When B2 RuGa in Pm-3m is calculated with DFT (r2SCAN), the average volume per atom is 13.5 Å3/atom. In experiments on it, the volume is 13.64 Å³/atom (diffraction).

We ran derived from diffusion Monte Carlo on cohesion (with LDA's fixed nodes) and from the RPA on formation and cohesion (on r2SCAN's orbitals) on tetragonal Li6 O7 Si2 in P-42_1m and found that its RPA underestimation of the cohesive energy is 0.24 eV per atom.

When the half-Heusler LiGaSi (1 1 1) surface is calculated with DFT (r2SCAN) (remark: may be polar), the surface formation energy is 0.99 J/m^2.

We ran DFT (r2SCAN) on orthorhombic Ba1 Li1 N1 in Pnma and found that its magnetic moment per atom is 0.00 Bohr magnetons per atom.

When Hf4TiC5 in I4/m is calculated with PBEsol+DMFT at 600 K with a fixed double counting, paramagnetic, the theoretical paramagnetic-phase band gap from dynamical mean-field theory is 0.0 eV, the DMFT mass enhancement is 1.00, the Sommerfeld coefficient γ per formula unit from DMFT is 3.2 mJ/(mol K²), the largest equal-time local moment ⟨m_z²⟩^(1/2) from dynamical mean-field theory (DMFT) is 1.48 Bohr magnetons and the max. long-lived local moment mz (DMFT, PM phase) is 0.00 Bohr magnetons.

When eta-Ti4Cu2O is calculated with r2SCAN+DMFT at 600 K with a fixed double counting, paramagnetic, the theoretical paramagnetic-phase band gap from dynamical mean-field theory is 0.0 eV, the DMFT mass enhancement is 1.47, the Sommerfeld coefficient γ per formula unit from DMFT is 32.1 mJ/(mol K²), the DMFT instantaneous local magnetic moment is 1.648 Bohr magnetons and the local magnetic moment at long times in dynamical mean-field theory is 0.37 Bohr magnetons.

We ran DFT (r2SCAN) on tetragonal H5 K2 Ni1 in P4/mmm and found that its shear modulus G is 18 GPa and its modulus of elasticity is 43 GPa.

We ran PBEsol+DMFT at 600 K on trigonal Cr1 O6 Sm1 Te1 in P-31c (remark: 4f levels left out) and found that its minimum of the magnetic-ion character at the VBM and at the CBM (DMFT, 0 if gapless or if the gap is set by a wide band) is 69 %.

When HfV2O7 in Pa-3 is calculated with r2SCAN+U, the magnetic moment per atom is 0.00 Bohr magnetons per atom.

We ran DFT (r2SCAN) on Sr3As14 in P21/c and found that its ρ is 4.73 g/cm³, its formation energy ΔEcp relative to the most competing phases is 15 meV per atom and its atomisation energy per atom is 3.18 eV per atom.

We ran DFT (r2SCAN) on orthorhombic Mg1 O5 Sn2 in Cmcm and found that its ρ is 5.46 g/cm³, its formation energy ΔEcp relative to the most competing phases is 57 meV per atom and its atomisation energy per atom is 4.90 eV per atom.

We ran DFT (r2SCAN) on cubic Ba1 Co1 H6 Na1 in F-43m (remark: not an altermagnet) and found that its spin polarisation of the current along its most favourable direction is 0.00 %, its maximum altermagnetic splitting ΔE_max is 0.00 eV and its average AM spin splitting is 0.000 eV.

When CaAl2Si2-type BaMg2As2 in P-3m1 is calculated with DFT (r2SCAN), the average volume per atom is 27.0 Å3/atom.

When monoclinic Cu2 In2 Mg1 S5 in Cm is calculated with DFT (r2SCAN), the magnetic moment per atom is 0.00 Bohr magnetons per atom.

When L21 Co2ZrSn is calculated with DFT (r2SCAN), the shear modulus G is 88 GPa and the modulus of elasticity is 222 GPa.

We ran DFT (r2SCAN) on the (211) surface of TiSb12O20 in I23 and found that its surface formation energy is 0.26 J/m^2.